LDA predicts that rhombohedral WMoS2Se2 in R3m, #160 (at 3 GPa) has a theoretical VBM–CBM gap of 0.3 eV. As measured, WMoS2Se2 (alloy, P63/mmc) has an optical gap of 1.74 eV (nanostructure, UV-Vis absorbance). PET-OMat-S (machine-learned potential) gives tetragonal Fe2Co3Pt3 in P4mm, #99 a G_H of 88.54 GPa, an isotropic Young's modulus in the Voigt–Reuss–Hill (VRH) scheme of 220.2 GPa, a C11 of 215.1 GPa, a C12 of 101.1 GPa, a C13 of 110.5 GPa and a C33 of 213.7 GPa. PBE+D3(BJ) gives tetragonal Ca3Ga2O5Cl2 in I4/mmm, #139 (-2% uniaxial strain along [110]) an average volume per atom of 14 Å^3/atom. LDA gives tetragonal SnPbGe2 in P-4m2, #115 (+1.5% uniaxial strain along [100]) an average volume per atom of 28 Å^3/atom. MACE-MPA-0 (machine-learned potential) predicts that beta-tungsten monoboride in Cmcm, #63 (-1.5% uniaxial strain along [001]) has an average volume per atom of 10 Å^3/atom. In the lab, unstrained WB (I41/amd) shows a volume of 10.27 Å³/atom (diffraction). PBEsol gives ScAlAs2 in I41/amd a ΔH_f of -0.7 eV atom⁻¹. MACE-MPA-0 (machine-learned potential) predicts that tetragonal HfSnO4 in P-4m2, #115 (remark: without LO-TO splitting) has a highest phonon wavenumber at q = 0 (without LO–TO splitting) of 669 cm^-1. PBEsol predicts that B2 NiGa in Pm-3m (-3% biaxial strain in the (110) plane) has a density of states within about 0.2 eV of the Fermi energy of 0.411 states/eV per atom, a Fermi velocity averaged over the Fermi surface of 7.387 10⁵ m/s, an elastic strain energy of 22.53 meV per atom and a mean in-plane stress σ_∥ (positive = tensile) of -10.54 GPa. HSE06 gives tetragonal RbKO in P4/nmm, #129 a theoretical VBM–CBM gap of 2.8 eV. PW91 gives cubic SrVO3 in Pm-3m, #221 a density of states within about 0.2 eV of the Fermi energy of 0.339 states/eV per atom, a spin polarization near the Fermi level of 12.60 % and a highest spin moment of any atom of 0.241 μ_B. rigid-ion Morse (force field) predicts that monoclinic MgZnAl4O8 in Cm, #8 (+0.75% biaxial strain in the (001) plane) has an average volume per atom of 10 Å^3/atom. PBE+D3(BJ) gives tetragonal Ca3AsTaO7 in I4mm, #107 a ρ of 4.941 g/cm3, an average nearest-neighbor distance ⟨d_NN⟩ of 2.047 Å, a unit cell dimension a of 3.990 Å, a lattice parameter c of 20.60 Å and a ⟨d⟩ from the As site to its 4 NNs of 1.970 Å. MACE-MPA-0+D3(BJ) (machine-learned potential) predicts that 2H-SnS2 in P-3m1 has an average volume per atom of 22 Å^3/atom. r2SCAN+rVV10 gives orthorhombic InB5N6 in Amm2, #38 (remark: doubtful) a hole effective mass (harmonic mean over directions) of 0.843 m₀. r2SCAN predicts that rhombohedral In2Ga2P3As in R3m, #160 has an average volume per atom of 24 Å^3/atom. PBE predicts that cubic tin nitride in I-43d, #220 (remark: doubtful: the gap is so narrow that the bands may be inverted) has an electron effective mass m* of 0.13 m₀.